Simulation summary

compound & symmetry & experiment & theory & result \\
\hline
rock-salt CsH & Fm-3m & bulk modulus 8 GPa (NaCl structure) & revTPSS & compression modulus 9 GPa \\
benitoite (BaTiSi$_{3}$O$_{9}$) & - & bulk modulus 117.9 GPa (benitoite, low-pressure hexagonal, single crystal, single-crystal X-ray diffraction compression) & HSE06+D3 & compression modulus 126 GPa \\
double perovskite Ba$_{2}$EuSbO$_{6}$ & - & - & DFT (LDA) & calculated VBM–CBM gap 0.00 eV \\
cubic Laves phase ZrMo$_{2}$ & - & formation enthalpy -17.4 kJ/mol (powder, high-temperature direct synthesis calorimetry) & RPBE & ΔE$_{f}$ -0.14 eV per atom \\